Ti2CuAl2 in R3m (-2% uniaxial strain along [0001]) was studied in BEEF-vdW, where its density of states within about 0.2 eV of the Fermi energy equals 0.765 states/eV per atom.

HfPdFeGa in I4̄m2 ([001]–[110] shear strain: +3.6%) was studied in MGGAC, where its net spin moment equals 0.00 μB/atom.

Ta₂Si₅C₇ in R3m was studied in PET-OMat-S (machine-learned potential), where its bulk modulus B equals 195 GPa.

spinel Mg₂SiO₄ was studied in DFT (LDA), where its atomic volume equals 9.2 Å3/atom. Measurements on Mg2SiO4 (Fd-3m) find a volume of 9.36 Å³/atom (diffraction).

CoNi₅In₂ in I4/mmm was studied in SevenNet-l3i5 (machine-learned potential), where its elastic stiffness c44 equals 74.71 GPa, its Poisson's ratio ν_H in the Hill approximation equals 0.344, its longitudinal wave speed c_L in a polycrystal equals 4.978 km/s, its S-wave velocity of the polycrystalline material equals 2.428 km/s and its Debye temperature Θ_D from the average sound velocity equals 344.8 K.

Within DFT (r2SCAN), Al₆Si₅ in R3̄c (under an applied pressure of 20 GPa) is found to have a m_e* of 0.21 m0.

Cs₂InCl₅ in P4/mmm was studied in PBEsol+D3(BJ), where its calculated energy gap equals 3.00 eV.

MgAgAlTe₃ in Cm was studied in evGW0@PBEsol, where its calculated minimum direct band gap equals 1.850 eV.

Within PET-OMAD-S (machine-learned potential), γ-Li₃PO₄ (biaxially strained by +2% in the (010) plane) is found to have a lowest q = 0 optical phonon frequency ν_opt (minus sign if imaginary) of 82.03 cm-1.

Be4ZnTe5 in I-4m2 was studied in hybrid DFT (HSE06), where its E_form equals -0.50 eV atom⁻¹.

Within hybrid DFT (HSE06), HfMoCN in P3m1 is found to have a calculated energy gap of 0.00 eV.

Pb₃CaO₄ in Cmmm was studied in WC, where its E_form equals -1.55 eV atom⁻¹.

Within HSE06+D3(BJ), C₅H₁₂Cl₂N₄OZn in P1̄ (under an applied pressure of 6 GPa) is found to have a m_e* of 1.89 m0.

Ca₄PdO₆ in R3̄c was studied in DFT (LDA) (remark: doubtful: it includes the strain energy of another functional's geometry), where its E_form equals -2.90 eV atom⁻¹.

HfS3 in P21/m (+1% uniaxial strain along [010]) was studied in r²SCAN+D3(BJ), where its atomic volume equals 20.3 Å3/atom.

Within r²SCAN+D3(BJ), AsS₂ in C2/m (under uniaxial strain of +1% in the [010] direction) is found to have an atomic volume of 23.0 Å3/atom.

Within DD-RSH-CAM, Ba3CaS4 in P4/mmm is found to have a calculated energy gap of 3.66 eV.

Within SevenNet-0+D3(BJ) (machine-learned potential), Cs₂MgCdAg₂S₄ in C222 is found to have a lowest q = 0 optical phonon frequency ν_opt (minus sign if imaginary) of 27.39 cm-1.

Within DFT (LDA), PbSn₂ZnS₄ in P4mm (remark: doubtful: it includes the strain energy of another functional's geometry) is found to have an E_form of -0.54 eV atom⁻¹.

BaHfV₂O₈ in P3̄m1 was studied in DD-r²SCANH, where its calculated minimum direct band gap equals 5.721 eV.

MgMn₄SeTe₄ in R3m was studied in DFT (LDA), where its net spin moment equals 1.99 μB/atom.

Within DFT-PBEsol, Co₄Al₃Si in P4/mmm (under an applied pressure of 2.5 GPa) is found to have an atomic volume of 10.9 Å3/atom.

Li2HgSiSe3Te in Cm was studied in DFT-PBEsol, where its E_form equals -0.63 eV atom⁻¹.

Within DFT (r2SCAN), Ta₂TiGe in Cmcm is found to have a bulk modulus B of 180 GPa.